## hexagonal MoSSe (space group P-6m2), P-6m2 chemical order, 30% hetero-pairs
HSE06@PBE results
theoretical bandgap: 1.07 eV
expt.: MoSSe (P3m1): band gap = 1.96 eV (film, 1 layer, 13 K, scanning tunnelling spectroscopy)

## tetragonal Hf$_2$N (dihafnium nitride) (space group P4$_2$/mnm), +1.2% biaxial strain parallel to (001)
DFT (PBEsol) results
(001) out-of-plane strain: -0.591 %

## tetragonal perovskite lead(II) titanate
DFT (PBE) results
remark: without LO-TO splitting
highest optical phonon frequency at Γ: 750 cm^-1
expt.: highest zone-centre phonon = 626.8 cm⁻¹ (tetragonal perovskite, ceramic, 300 K, unpolarised Raman)

## GaAl2P3 (space group P3m1)
SevenNet-0+D3(BJ) (machine-learned potential) results
frequency of the lowest Γ-point optical mode (negative values denote imaginary frequencies): 73.18 cm^-1

## cubic TiO$_2$ (titanium(IV) oxide) (space group Fd-3m), -0.75% biaxial strain parallel to (110)
DFT (PBEsol) results
crystal density: 1.835 g/cm³
average nearest-neighbor distance: 1.803 angstrom
minimum distance from O to its nearest neighbors: 1.801 angstrom
longest center-to-vertex distance in the O coordination polyhedron: 1.806 angstrom
(110) out-of-plane strain: 1.022 %
expt.: unstrained TiO2 (tetragonal): density = 4.24 g/cm³ (X-ray)

## trigonal VSnS$_2$Se$_2$ (space group P-3m1)
PBE+D3(BJ) results
crystal density: 5.163 g/cm³
average nearest-neighbor distance: 2.536 angstrom
length of lattice vector a: 3.535 angstrom
cell parameter along the c axis: 11.64 angstrom
avg. NN distance at the V site (6 neighbors): 2.522 angstrom

## orthorhombic Mn$_2$VBAs (space group Cmcm)
DFT (PBE) results
length of lattice vector a: 3.237 angstrom
unit-cell parameter b: 9.146 angstrom
cell parameter along the c axis: 8.047 angstrom

## NaLuO2 (space group R-3m)
DFT (PBE) results
length of lattice vector a: 3.349 angstrom
cell parameter along the c axis: 16.70 angstrom
crystal density: 7.059 g/cm³
average nearest-neighbor distance: 2.324 angstrom
expt.: a = 3.322, c = 16.495 Å